DFT results

Task: estimate the rigid-ion Morse (force field) result for calcium zinc oxide (CaZnO2) (P-4m2) ((001)-plane biaxial strain: -1.5%) (remark: doubtful: it relaxed to a cell whose proportions differ from the given one's by over 8%; without LO-TO splitting).
Answer: highest optical phonon frequency at Γ 611 cm^-1

Q: What does MACE-MPA-0 (machine-learned potential) give for zirconium diantimonide (ZrSb2) (Fddd) ((100)-plane biaxial strain: -0.75%)?
A: The V/N is 22.8 Å3/atom.
Experimentally, unstrained ZrSb2 (Pnnm) has a volume of 24.13 Å³/atom (diffraction).

Task: estimate the PBEsol+D3(BJ) result for InBPAs (Pmm2) (remark: doubtful: it includes the strain energy of another functional's geometry).
Answer: formation energy from the elements 0.15 eV/atom

Task: estimate the PBEsol result for GeSc2SeTe3 (Imm2).
Answer: density 5.540 g cm⁻³, avg. NN distance r_NN 2.792 Å, lattice parameter a 5.704 Å, cell parameter along the b axis 5.725 Å, lattice constant c 11.46 Å and mean Sc-site bond distance (CN = 6) 2.846 Å

Q: What does HSE06@PBE give for PbSrHfSnO6 (Pmmm) (at p = 3 GPa)?
A: The computed E_g^dir is 4.677 eV.

Q: What does PBE give for SnSi3Ge4 (Amm2) (at 1 GPa)?
A: The longest Ge bond length in the first coordination shell is 2.598 Å and the relative volume variation is -1.531 %.

Q: What does PBE give for gallium aluminum nitride (GaAl2N3) (Cm) (+3% uniaxial deformation along [100])?
A: The longest Al bond length in the first coordination shell is 1.947 Å and the mean transverse normal strain is -0.695 %.

Q: What does PBEsol give for Tl3AsSe2S (Cm)?
A: The V/N is 27.1 Å3/atom.

Q: What does PBEsol give for Cs2VPbCl6 (Fm-3m) (on the lattice of Cs2VPbBr6)?
A: The min. optical phonon freq. at Γ (imag. as negative) is 17.76 cm^-1.

Q: What does revPBE give for WMoSiN (Pmm2)?
A: The formation energy from the elements is -0.10 eV/atom.

Task: estimate the PET-OMat-S (machine-learned potential) result for the W-Ga-Al compound W6GaAl (Pm-3).
Answer: shear modulus (VRH average) 115.8 GPa, Young's modulus (Voigt–Reuss–Hill average) 301.2 GPa, elastic constant C11 472.1 GPa, elastic constant C12 141.3 GPa and elastic constant C44 90.95 GPa

Q: What does r²SCAN give for MoReS3Se (P3m1)?
A: The computed electronic band gap is 0.00 eV.